{"compound": "ScGe2InTe5", "space_group": "P3m1", "system": "at 4 GPa", "method": "optB88-vdW", "density of electronic states g(E) within roughly 0.2 eV on either side of the Fermi level [states/eV per atom]": 0.415}
{"compound": "hexagonal AlC2Cr4Sn", "space_group": "P-6m2", "system": "+2.4% biaxial strain in (0001), no Poisson relaxation", "method": "PBE+D2", "density of electronic states g(E) within roughly 0.2 eV on either side of the Fermi level [states/eV per atom]": 0.871, "spin polarisation near the Fermi level [%]": 14.63, "largest on-site spin moment [μ_B]": 0.707}
{"compound": "orthorhombic BaCu3O4", "space_group": "Cmmm", "method": "DFT (PBE)", "density of electronic states g(E) within roughly 0.2 eV on either side of the Fermi level [states/eV per atom]": 0.385}
{"compound": "hexagonal HfMoN2", "space_group": "P-6m2", "system": "+1.5% biaxial strain in (0001), no Poisson relaxation", "method": "BLYP", "density of electronic states g(E) within roughly 0.2 eV on either side of the Fermi level [states/eV per atom]": 0.660, "mean Fermi velocity ⟨vF⟩ [10⁵ m/s]": 2.797}
{"compound": "HfSn3Se8", "system": "sheet", "method": "DFT-LDA", "remark": "doubtful", "density of electronic states g(E) within roughly 0.2 eV on either side of the Fermi level [states/eV per atom]": 0.108}
{"compound": "cubic C4TaTi3", "space_group": "P-43m", "method": "r2SCAN+SOC", "density of electronic states g(E) within roughly 0.2 eV on either side of the Fermi level [states/eV per atom]": 0.376}
{"compound": "rhombohedral AgPd3Zn4", "space_group": "R-3m", "system": "external pressure of 4 GPa", "method": "DFT (PBEsol)", "density of electronic states g(E) within roughly 0.2 eV on either side of the Fermi level [states/eV per atom]": 0.365}
{"compound": "rhombohedral Al2AuLiPd4", "space_group": "R-3m", "method": "DFT (PBE)", "density of electronic states g(E) within roughly 0.2 eV on either side of the Fermi level [states/eV per atom]": 0.375}
{"compound": "MoGeSi", "space_group": "I4mm", "system": "+1.2% biaxial strain in the (110) plane", "method": "DFT (PBE)", "density of electronic states g(E) within roughly 0.2 eV on either side of the Fermi level [states/eV per atom]": 0.143}
{"compound": "orthorhombic Pb2S6SnTi", "space_group": "Pmm2", "method": "r2SCAN+rVV10", "density of electronic states g(E) within roughly 0.2 eV on either side of the Fermi level [states/eV per atom]": 0.068}
{"compound": "hcp tin", "space_group": "P63/mmc", "method": "DFT (PBEsol)", "density of electronic states g(E) within roughly 0.2 eV on either side of the Fermi level [states/eV per atom]": 0.512}
{"compound": "cubic Al4LaY", "space_group": "F-43m", "method": "DFT-LDA", "density of electronic states g(E) within roughly 0.2 eV on either side of the Fermi level [states/eV per atom]": 0.669}
{"compound": "hexagonal Co6MoNb", "space_group": "P-6m2", "system": "uniaxial strain ∥ [0001]: -0.75%", "method": "DFT (PBE)", "density of electronic states g(E) within roughly 0.2 eV on either side of the Fermi level [states/eV per atom]": 0.794, "largest on-site spin moment [μ_B]": 0.457, "elastic strain energy [meV atom⁻¹]": 1.008, "uniaxial stress (tension positive) [GPa]": -2.906}
{"compound": "orthorhombic Pd4Si3Sn2", "space_group": "Amm2", "method": "DFT (PBE)", "density of electronic states g(E) within roughly 0.2 eV on either side of the Fermi level [states/eV per atom]": 0.442}
{"compound": "orthorhombic CoCuInSb", "space_group": "Pmn21", "system": "(001) plane strained biaxially by -1.2%", "method": "DFT (PBE)", "density of electronic states g(E) within roughly 0.2 eV on either side of the Fermi level [states/eV per atom]": 0.630, "elastic strain energy [meV atom⁻¹]": 2.588, "⟨σ∥⟩ (tension positive) [GPa]": -1.979}
{"compound": "SnGe6Pb", "space_group": "Pm", "method": "DFT (PBE)", "remark": "doubtful", "density of electronic states g(E) within roughly 0.2 eV on either side of the Fermi level [states/eV per atom]": 0.105}
{"compound": "orthorhombic HfPdSi4", "space_group": "F222", "system": "external pressure of 20 GPa", "method": "DFT-LDA", "density of electronic states g(E) within roughly 0.2 eV on either side of the Fermi level [states/eV per atom]": 0.453}
{"compound": "trigonal Mo2ReS6", "space_group": "P3m1", "system": "external pressure of 1 GPa", "method": "r2SCAN+rVV10", "density of electronic states g(E) within roughly 0.2 eV on either side of the Fermi level [states/eV per atom]": 0.268, "spin polarisation near the Fermi level [%]": 61.64}
{"compound": "orthorhombic FeMnNi2", "space_group": "Pmmm", "method": "WC", "remark": "not the ground state", "density of electronic states g(E) within roughly 0.2 eV on either side of the Fermi level [states/eV per atom]": 1.242, "mean Fermi velocity ⟨vF⟩ [10⁵ m/s]": 2.242, "spin polarisation near the Fermi level [%]": 40.08, "largest on-site spin moment [μ_B]": 2.256}
{"compound": "half-Heusler copper manganese antimonide", "system": "same cell size and shape as MnPtSb", "method": "WC+SOC", "density of electronic states g(E) within roughly 0.2 eV on either side of the Fermi level [states/eV per atom]": 0.499, "mean Fermi velocity ⟨vF⟩ [10⁵ m/s]": 5.203, "largest on-site spin moment [μ_B]": 3.989, "measured": "unstrained MnCuSb (cubic half-Heusler, F-43m): ordered moment 3.95 μB (for Mn)"}
{"compound": "Li2AgIn", "space_group": "F-43m", "method": "DFT (PBE)", "density of electronic states g(E) within roughly 0.2 eV on either side of the Fermi level [states/eV per atom]": 0.330, "mean Fermi velocity ⟨vF⟩ [10⁵ m/s]": 10.14}
{"compound": "tetragonal CdHf2P2", "space_group": "P4mm", "system": "external pressure of 10 GPa", "method": "r2SCAN meta-GGA", "density of electronic states g(E) within roughly 0.2 eV on either side of the Fermi level [states/eV per atom]": 0.467}
{"compound": "rhombohedral CCrP", "space_group": "R-3m", "system": "external pressure of 3 GPa", "method": "vdW-DF-cx", "density of electronic states g(E) within roughly 0.2 eV on either side of the Fermi level [states/eV per atom]": 0.681}
{"compound": "orthorhombic ordered Hf0.5Ti0.5FeH", "space_group": "Amm2", "system": "(001) plane strained biaxially by +1.6%", "method": "DFT (PBEsol)", "density of electronic states g(E) within roughly 0.2 eV on either side of the Fermi level [states/eV per atom]": 0.804, "spin polarisation near the Fermi level [%]": -8.83}
{"compound": "tetragonal Ni3Pt2Ru3", "space_group": "P4mm", "method": "rSCAN", "density of electronic states g(E) within roughly 0.2 eV on either side of the Fermi level [states/eV per atom]": 1.236}
{"compound": "hexagonal AuNi", "space_group": "P-6m2", "method": "DFT (PBE)", "density of electronic states g(E) within roughly 0.2 eV on either side of the Fermi level [states/eV per atom]": 1.436, "mean Fermi velocity ⟨vF⟩ [10⁵ m/s]": 2.453, "spin polarisation near the Fermi level [%]": -67.66, "largest on-site spin moment [μ_B]": 0.435}
{"compound": "orthorhombic CuNiZn2", "space_group": "Pmmm", "system": "(010) plane strained biaxially by +2.4%", "method": "DFT (PBE)", "density of electronic states g(E) within roughly 0.2 eV on either side of the Fermi level [states/eV per atom]": 0.411, "mean Fermi velocity ⟨vF⟩ [10⁵ m/s]": 6.686, "elastic strain energy [meV atom⁻¹]": 2.543, "⟨σ∥⟩ (tension positive) [GPa]": 0.874}
{"compound": "orthorhombic N5Nb2Ta2V", "space_group": "Imm2", "system": "external pressure of 6 GPa", "method": "TPSS", "density of electronic states g(E) within roughly 0.2 eV on either side of the Fermi level [states/eV per atom]": 0.405}
{"compound": "rhombohedral C2SnTi", "space_group": "R-3m", "system": "-3.6% biaxial strain in (0001), no Poisson relaxation", "method": "PW91", "density of electronic states g(E) within roughly 0.2 eV on either side of the Fermi level [states/eV per atom]": 0.207, "mean Fermi velocity ⟨vF⟩ [10⁵ m/s]": 5.357}
{"compound": "fluorite-type nickel disilicide", "system": "(001) plane strained biaxially by +1.5%", "method": "SCAN", "density of electronic states g(E) within roughly 0.2 eV on either side of the Fermi level [states/eV per atom]": 0.284, "mean Fermi velocity ⟨vF⟩ [10⁵ m/s]": 6.907}
{"compound": "Ru2Co", "space_group": "Fmmm", "method": "DFT (PBEsol)", "density of electronic states g(E) within roughly 0.2 eV on either side of the Fermi level [states/eV per atom]": 1.570, "mean Fermi velocity ⟨vF⟩ [10⁵ m/s]": 3.458, "spin polarisation near the Fermi level [%]": -12.36, "largest on-site spin moment [μ_B]": 1.746}
{"compound": "tetragonal GaGeSbTe4", "space_group": "I-4m2", "method": "revPBE", "density of electronic states g(E) within roughly 0.2 eV on either side of the Fermi level [states/eV per atom]": 0.454}